First-principles data

formula	symmetry	system	observed	functional	remark	volume [Å3/atom]
vacancy-ordered double perovskite cesium hexachlorostannate	-	-1% equibiaxial strain in (001)	unstrained Cs2SnCl6 (Fm-3m): volume 30.78 Å³/atom (diffraction)	GGA-PBEsol	-	30.4
chalcopyrite NaPN2	I-42d	-	volume 10.78 Å³/atom (diffraction)	GGA-PBEsol	-	10.9
aluminum arsenide	-	ε_[111] = -3%, uniaxial	unstrained AlAs (F-43m): volume 22.67 Å³/atom (diffraction)	GGA-PBE	-	23.2
antifluorite sodium sulfide	-	under 4 GPa pressure	Na2S (Fm-3m) at ambient pressure: volume 23.39 Å³/atom (diffraction)	PET-MAD-S 1.6 (machine-learned potential)	-	20.6
tetragonal RuIrGeTi	#99	-	-	r²SCAN	-	14.4
tetragonal Ir$_2$CuAl	#123	-	-	LDA	-	12.8
cubic lithium antimonide	-	-	volume 17.64 Å³/atom (diffraction)	PBEsol+D3(BJ)	-	16.1
hexagonal NbMo$_2$CN$_2$	#187	-	-	GGA-PBE	-	10.5
rhombohedral NaNGeO	#160	-	-	GGA-PBE	-	18.5
tetragonal CaNi$_2$Si$_2$	#139	-	-	r²SCAN	-	15.1
cubic hafnium oxysulfide	#198	-	-	GGA-PBEsol	doubtful	14.9
rhombohedral ZrTiC	#160	-	-	GGA-PBEsol	-	14.7
cubic lithium barium fluoride	#221	-	-	SCAN	-	12.6
trigonal calcium metatantalate	#162	-	CaTa2O6 (Pnma): volume 12.41 Å³/atom (diffraction)	PET-OMAD-S (machine-learned potential)	-	13.2
cubic gold(I) sulfide	#224	-	volume 21.09 Å³/atom (diffraction)	r²SCAN	-	24.5
argutite (germanium dioxide)	-	-3.6% equibiaxial strain in (001)	unstrained GeO2 (P42/mnm): volume 9.22 Å³/atom (diffraction)	PBE+D3(BJ)	-	9.1
w-boron nitride	#186	-	BN (F-43m): volume 5.91 Å³/atom (diffraction)	PET-OMAD-S (machine-learned potential)	-	5.9
defect chalcopyrite mercury thiogallate	#82	-	volume 22.21 Å³/atom (diffraction)	WC	-	22.5
cubic magnesium silicide	#225	+1% equibiaxial strain in (110)	unstrained Mg2Si (Fm-3m): volume 21.34 Å³/atom (diffraction)	LDA	-	20.7
stishovite (silica)	#136	under 4 GPa pressure	SiO2 (P42/mnm) at ambient pressure: volume 7.77 Å³/atom (diffraction)	PET-OMat-S+D3(BJ) (machine-learned potential)	-	7.8
cubic CoTi$_2$	#225	-	CoTi2 (Fd-3m): volume 12.70 Å³/atom (diffraction)	GGA-PBEsol	-	15.5
PtAl	R-3m	-	-	r²SCAN	-	14.8
Cd4Te3Se	Cm	-	-	bond-order (force field)	-	32.3
rhombohedral TiVC	#160	-	-	MACE-MPA-0 (machine-learned potential)	-	12.0
trigonal PdNiSn$_2$	#164	-	-	r²SCAN	-	18.5
tetragonal ruthenium dioxide	#136	-	volume 10.45 Å³/atom (diffraction)	MACE-MPA-0 (machine-learned potential)	-	11.0
CaAl2Ge2	P-3m1	-	volume 21.68 Å³/atom (293 K, diffraction)	r²SCAN	-	21.5
rhombohedral KO$_3$Br	#160	+1.2% equibiaxial strain in (0001)	unstrained KO3Br (R3m): volume 16.95 Å³/atom (diffraction)	SevenNet-0 (machine-learned potential)	-	18.7
cubic ordered Zr$_{0.25}$Ti$_{0.75}$N	#221	-	-	LDA	-	9.8
rock-salt zirconium carbide	-	-	volume 12.98 Å³/atom (298 K, diffraction)	MACE-MPA-0 (machine-learned potential)	-	13.2
InAl2PAs2	I-4m2	-	-	GGA-PBEsol	-	23.6
4H-Ag	P63/mmc	started as P63/mmc	volume 18.04 Å³/atom (diffraction)	r²SCAN	-	17.3